Calculated properties

With PBE, we obtain for the Cᵢ (q = 0) defect in CdZnC₂O₆ in R3̄ (simulation box of 40 atoms) a computed largest spacing between adjacent energy levels near the Fermi level of 2.005 eV and a computed HOMO-LUMO gap of 2.005 eV.
With PBEsol, we obtain for TiCdPAs in R3m (biaxially strained by +1% in the ordered crystal's own (0001) plane) a computed largest spacing between adjacent energy levels near the Fermi level of 0.643 eV and a computed HOMO-LUMO gap of 0.643 eV.
With HSE06, we obtain for B3As2Sb in P3m1 a computed largest spacing between adjacent energy levels near the Fermi level of 1.324 eV and a computed HOMO-LUMO gap of 1.324 eV.
Calculations on In₄P₃As in Pm with PBE+D3 yield a computed largest spacing between adjacent energy levels near the Fermi level of 0.272 eV and a computed HOMO-LUMO gap of 0.272 eV.
With PBE, we obtain for Sn₃Ge₂SiN₈ in C2/m a computed largest spacing between adjacent energy levels near the Fermi level of 1.048 eV and a computed HOMO-LUMO gap of 1.048 eV.
Calculations on the Va_Na (q = 0) defect (11-fold site) in Na₆S₅O in P31m (simulation box of 36 atoms) with r2SCAN+D3(BJ)-ATM yield a computed largest spacing between adjacent energy levels near the Fermi level of 1.331 eV and a computed HOMO-LUMO gap of 0.000 eV.
With HSE06@PBE, we obtain for Li₅Cl₄Br in Immm a computed largest spacing between adjacent energy levels near the Fermi level of 6.825 eV and a computed HOMO-LUMO gap of 6.825 eV.
Calculations on the Ge_Ga defect in CuPt-ordered AlGaAs₂ (on 1 of 7 sublattice sites) with LDA yield a computed largest spacing between adjacent energy levels near the Fermi level of 0.527 eV and a computed HOMO-LUMO gap of 0.000 eV.
With HSE06, we obtain for BST50 (BaSrTi₂O₆) in Cm a computed largest spacing between adjacent energy levels near the Fermi level of 3.782 eV and a computed HOMO-LUMO gap of 3.782 eV. Experimentally, Ba0.5Sr0.5TiO3 (alloy, Pm-3m) has an optical gap of 3.2 eV (film, spin-coated at 8000 rpm on Si, annealed at 850 C, Tauc plot from reflectance).
Calculations on GeSiN₂O in Cm with HSE06@PBE yield a computed largest spacing between adjacent energy levels near the Fermi level of 4.791 eV and a computed HOMO-LUMO gap of 4.791 eV.
Calculations on the Va_O (q = 0) defect in alpha-cristobalite silica (simulation box of 24 atoms) with B3LYP yield a computed largest spacing between adjacent energy levels near the Fermi level of 7.312 eV and a computed HOMO-LUMO gap of 7.312 eV. As measured, undoped SiO2 (amorphous, fused silica) has a band gap of 9.0 eV (298 K).
With PBEsol, we obtain for the Gaᵢ (q = 0) defect in Ga₄TeSe₃ in P3m1 (simulation box of 32 atoms) (remark: doubtful: the cells may differ in a second way, such as a distortion that only some of them made, so their differences needn't come from the stated change) a computed largest spacing between adjacent energy levels near the Fermi level of 0.505 eV and a computed HOMO-LUMO gap of 0.000 eV.
Calculations on hexagonal perovskite rubidium nickel chloride with mBJ yield a computed largest spacing between adjacent energy levels near the Fermi level of 3.772 eV and a computed HOMO-LUMO gap of 3.772 eV.
With PBE0@PBE, we obtain for As substituting for Se (5-fold site) in K2Se3 in Cc (1 in 18) a computed largest spacing between adjacent energy levels near the Fermi level of 1.516 eV, a computed HOMO-LUMO gap of 1.516 eV, a total spin moment per cell of 1 Bohr magnetons and a maximum spin magnetic moment on a single atom of 0.189 Bohr magnetons.
With HSEsol, we obtain for a neutral Te vacancy (next to 3 Mn and 1 Zn) in MnZnTe2 in R3m (28-atom cell) (remark: not the ground state; doubtful: the step to a band edge, which was taken from another method's bands, may not hold here) a computed largest spacing between adjacent energy levels near the Fermi level of 1.802 eV and a computed HOMO-LUMO gap of 1.802 eV. Measurements on undoped MnZnTe2 (alloy, F-43m) find an optical gap of 2.0 eV (UV-vis-NIR absorption edge).
With HSE06@PBE, we obtain for the Si_B defect in AlBN₂ in Pmc2₁ (on 1 of 8 sublattice sites) a computed largest spacing between adjacent energy levels near the Fermi level of 2.702 eV, a computed HOMO-LUMO gap of 1.593 eV, a total spin moment per cell of 1 Bohr magnetons and a maximum spin magnetic moment on a single atom of 0.101 Bohr magnetons.
Calculations on an atomically thin sheet of zirconium disulfide (ZrS₂) with PBEsol yield a computed largest spacing between adjacent energy levels near the Fermi level of 1.028 eV and a computed HOMO-LUMO gap of 1.028 eV.
With RPBE, we obtain for Ga substituting for Si (site 1 of 2) in HfSiC2 in P3m1 (1 in 8) a computed largest spacing between adjacent energy levels near the Fermi level of 0.956 eV and a computed HOMO-LUMO gap of 0.000 eV.
Calculations on Zn₃S₂Se in P3m1 with PBE+D3 yield a computed largest spacing between adjacent energy levels near the Fermi level of 1.883 eV and a computed HOMO-LUMO gap of 1.883 eV.
With PBE+D3(BJ), we obtain for the As_S defect (site 2 of 2) in In₂SeS in R3m (on 1 of 8 sublattice sites) (remark: doubtful) a computed largest spacing between adjacent energy levels near the Fermi level of 0.260 eV.
Calculations on the Y_Hf defect in Hf₃GeO₈ in P4̄3m (on 1 of 6 sublattice sites) with revPBE (remark: doubtful) yield a computed largest spacing between adjacent energy levels near the Fermi level of 4.551 eV.
With MS2, we obtain for P substituting for S (site 3 of 8) in CdZn7S8 in P3m1 (12.5% P) (remark: doubtful) a computed largest spacing between adjacent energy levels near the Fermi level of 0.845 eV.
With r2SCANh, we obtain for the Va_Se (q = 0) defect in Al₄SeS₃ in P3m1 (simulation box of 32 atoms) a computed largest spacing between adjacent energy levels near the Fermi level of 1.557 eV and a computed HOMO-LUMO gap of 1.557 eV.
With r2SCAN, we obtain for strontium stannate (SrSnO₃) in R3̄ a computed largest spacing between adjacent energy levels near the Fermi level of 3.517 eV and a computed HOMO-LUMO gap of 3.517 eV. In experiments on SrSnO3 (Pnma), the band gap is 3.9 eV (powder, 295 K, UV-Vis-NIR reflectance).